Calculated properties

Formula, Symmetry, Case, Method, Remark, Result, lab value
Al₂GaScN₄, "Cm, monoclinic", pressurized to 10 GPa, DFT-PBEsol, -, CBM effective mass 0.30 mₑ, -
ordered Sn₀.₅Ge₀.₅, "F222, orthorhombic", (100)-plane biaxial strain: -1.2%, DFT-PBEsol, -, density of electronic states g(E) within roughly 0.2 eV on either side of the Fermi level 0.441 states/eV per atom; strain energy per atom 2.737 meV atom⁻¹; mean biaxial stress (tension positive) -1.600 GPa, -
ordered In₀.₅Ga₀.₅Sb, "P3m1, trigonal", "under uniaxial strain of +2% in the [112̄0] direction, other dimensions fixed", PET-OMat-S (machine-learned potential), -, strain energy per atom 2.704 meV atom⁻¹; applied uniaxial stress (σ > 0 for tension) 1.285 GPa, -
Na2FeS2O8, C2/c, -, PBE+U, -, formation enthalpy -2.05 eV/atom, -
Al₁₀NbW, "P312, trigonal", [0001] axis strained uniaxially by -3%, rev-vdW-DF2, doubtful, density of electronic states g(E) within roughly 0.4 eV on either side of the Fermi level 0.299 states/eV per atom, -
ordered W₀.₅Mo₀.₅Se₂, -, 2D sheet, DFT-PBE, without LO-TO splitting, top zone-centre optical mode 332 cm⁻¹, -
Fe3Co, Cmmm, +0.75% uniaxial strain along [001], SevenNet-l3i5 (machine-learned potential), -, atomic volume 11.2 A^3/atom, -
HgMn₂Si, "P4/mmm, tetragonal", -, DFT-PBEsol, doubtful: it includes the strain energy of another functional's geometry, formation enthalpy 0.01 eV/atom, -
OsSi, "P6₃/mmc, hexagonal", initially NiAs-type, DFT-PBEsol, -, atomic volume 14.5 A^3/atom, OsSi (P213): volume = 13.22 Å³/atom (diffraction)
Fe₃Pb₂O₅, "P2/m, monoclinic", -, PBE+U, -, net magnetic moment μ 0.00 μ_B/atom, -
LiH2OCl, Cmcm, +0.75% biaxial strain in the (100) plane, DFT-PBE, doubtful, reciprocal of the direction-averaged inverse hole effective mass 1.728 mₑ, -
InS, "P6₃/mmc, hexagonal", -, DFT (LDA), -, theoretical smallest direct gap 0.538 eV, "InS (orthorhombic, Pnnm): smallest direct gap = 2.58 eV (single crystal, 10 K, optical absorption)"
BiLiSeTe, "Pmn2₁, orthorhombic", [001] axis strained uniaxially by +3%, GLLB-SC, -, CBM effective mass 0.41 mₑ, -
MnFeNiO4, Imma, -, DFT-r2SCAN, -, net magnetic moment μ 0.14 μ_B/atom, -
Sn₃HfS₇Se, "Pm, monoclinic", "under uniaxial strain of +2% in the [100] direction, other dimensions fixed", B3LYP, "doubtful: the step to a band edge, which was taken from another method's bands, may not hold here", theoretical smallest direct gap 1.551 eV, -
Cu₂BaO₂, "I4₁/amd, tetragonal", (100)-plane biaxial strain: -1.5%, DFT-PBE, doubtful, mean biaxial stress (tension positive) -2.132 GPa, -